Computed values

compound  space group  observed  functional  remark  result
Yb<sub>2</sub>EuSbI<sub>3</sub>  No. 123  -  r2SCAN+rVV10  -  unsigned on-site spin magnetic moment (Eu, w/ SOC) 6.86 μB; net spin moment with SOC 7.01 μB per formula unit
La<sub>4</sub>Si<sub>3</sub>  No. 220  -  r²SCAN  -  ⟨V<sub>Bader</sub>⟩(La) 24.7 Å3; ⟨V<sub>Bader</sub>⟩(Si) 35.1 Å3
NbZr<sub>3</sub>Hf<sub>3</sub>N<sub>8</sub>  No. 166  -  r²SCAN  -  g(E<sub>F</sub>) 0.26 per eV per atom
RhCrTe<sub>4</sub>  No. 10  -  r2SCAN+rVV10  -  net magnetization 0.0 Bohr magnetons per atom
AlAgSiSe<sub>4</sub>  No. 82  -  r2SCAN+rVV10 shifted to the HSE06 gap  -  direct-transition absorption onset at α = 1 × 10⁴ cm⁻¹ 3.31 eV; theoretical excess of the optical onset over the energy gap 0.36 eV; direct-transition absorption onset at α = 10 × 10⁴ cm⁻¹ 3.61 eV; 589 nm absorption coefficient due to k-conserving transitions 0.00 per μm; theoretical maximum power conversion efficiency of a 0.5 μm thick solar cell from direct absorption 1.9 %
FeNa<sub>3</sub>Se<sub>3</sub>  No. 14  -  r²SCAN  -  B/G ratio 2.12; longitudinal speed of sound 3.40 km/s; transverse elastic wave velocity v<sub>t</sub> 1.83 km/s; average sound speed v<sub>avg</sub> 2.04 km/s; Debye characteristic temperature 209 K; minimum lattice thermal conductivity 0.46 W m⁻¹ K⁻¹
Ir<sub>2</sub>Ca<sub>2</sub>Ge<sub>2</sub>C  No. 12  -  r²SCAN  metallic, and in good metals electrons carry most of the heat  B/G ratio 1.81; longitudinal speed of sound 4.35 km/s; transverse elastic wave velocity v<sub>t</sub> 2.45 km/s; average sound speed v<sub>avg</sub> 2.73 km/s; Debye characteristic temperature 309 K; minimum lattice thermal conductivity 0.74 W m⁻¹ K⁻¹
Mg<sub>2</sub>BaGe  No. 129  -  r²SCAN  -  plasma frequency 2.58 eV; root mean square (RMS) electron velocity on the Fermi surface 5.95 ×10⁵ m/s; electrical resistivity times electron MFP 46.5 ×10⁻¹⁶ Ω m²; lowest free-carrier plasma energy 1.07 eV; ω<sub>p</sub>,max 3.06 eV; resistivity–mean free path product along the best axis 32.8 ×10⁻¹⁶ Ω m²
Ga<sub>3</sub>AgY<sub>2</sub>  No. 156  -  r²SCAN  -  formation enthalpy -0.6 eV per atom
AlFe  No. 123  AlFe (Pm-3m): volume 12.32 Å³/atom (diffraction)  r²SCAN  -  mean atomic volume 13 Å^3/atom
ZnKP<sub>3</sub>O<sub>9</sub>  No. 146  -  r²SCAN  -  theoretical E<sub>g</sub> 5.8 eV
Ba2Zn3Ga4Sn  P-4m2  -  r²SCAN  -  unscreened Drude ħω_p 4.48 eV; minimum unscreened ħω_p over polarizations 2.81 eV; position of the lowest plasmon resonance 11.59 eV; opaque-surface solar absorptance α<sub>sol</sub> 39 %; VLT (10 nm film) 19 %; spectral width of the hyperbolic regime 0.00 eV
Ba3ScSb2O9  P-3m1  -  r²SCAN  -  CIELAB lightness 40; CIELAB a* 4; b* value -3; C*<sub>ab</sub> 5
V<sub>2</sub>PaFeO<sub>8</sub>  No. 8  -  r2SCAN+U  -  m<sub>h</sub>* (∥ a) 2.7 m_e; b-axis hole effective mass 3.1 m_e
Cu<sub>2</sub>Fe<sub>3</sub>NbP<sub>6</sub>O<sub>24</sub>  No. 1  -  r2SCAN+U  -  formation enthalpy -2.2 eV per atom
C<sub>8</sub>H<sub>4</sub>Cl<sub>2</sub>CuN<sub>2</sub>S<sub>4</sub>  No. 12  -  HSE  -  theoretical min. direct gap 0.95 eV
Al<sub>4</sub>Pd<sub>2</sub>Zr<sub>3</sub>  No. 12  -  r²SCAN  -  interband contribution to ε<sub>2</sub> at 0.5 eV 75; interband contribution to ε<sub>2</sub> at 0.75 eV 41; interband contribution to ε<sub>2</sub> at 1 eV 27; interband contribution to ε<sub>2</sub> at 1.25 eV 20; interband contribution to ε<sub>2</sub> at 1.5 eV 21; interband contribution to ε<sub>2</sub> at 2 eV 19
CsPaOBr4  C2/m  -  r2SCAN+rVV10  -  conduction-band effective mass 36.00 m_e
Y4GaN3  P63/mmc  -  r²SCAN  -  plasma frequency 3.47 eV; root mean square (RMS) electron velocity on the Fermi surface 5.92 ×10⁵ m/s; electrical resistivity times electron MFP 24.5 ×10⁻¹⁶ Ω m²; lowest free-carrier plasma energy 0.97 eV; ω<sub>p</sub>,max 4.20 eV; resistivity–mean free path product along the best axis 16.8 ×10⁻¹⁶ Ω m²
CoFeHf<sub>2</sub>  No. 123  -  r²SCAN  -  Hf 5d orbital occupancy per atom 3.1; centroid of the occupied Hf 5d PDOS (E<sub>F</sub> = 0) -2.41 eV; Fe 3d orbital occupancy per atom 6.9; centroid of the occupied Fe 3d PDOS (E<sub>F</sub> = 0) -1.54 eV; Co 3d orbital occupancy per atom 7.8; centroid of the occupied Co 3d PDOS (E<sub>F</sub> = 0) -2.27 eV
AgBr<sub>2</sub>Cl  No. 8  -  r2SCAN+rVV10  -  theoretical E<sub>g</sub> 0.8 eV
TiNi9Sn2  P4/mmm  -  r²SCAN  -  plasma frequency 2.24 eV; root mean square (RMS) electron velocity on the Fermi surface 2.38 ×10⁵ m/s; electrical resistivity times electron MFP 28.2 ×10⁻¹⁶ Ω m²; lowest free-carrier plasma energy 2.08 eV; ω<sub>p</sub>,max 2.31 eV; resistivity–mean free path product along the best axis 26.5 ×10⁻¹⁶ Ω m²
Al<sub>4</sub>Ir<sub>3</sub>NiLa<sub>2</sub>  No. 115  -  r²SCAN  -  CIELAB lightness 77; CIELAB a* 0.00; b* value -4; C*<sub>ab</sub> 4
PdNiZnF<sub>6</sub>  No. 163  -  r2SCAN+U shifted to the HSE06 gap  -  ordinary refractive index at 589 nm 1.65; refractive index for 589 nm light polarised parallel to the c-axis 1.64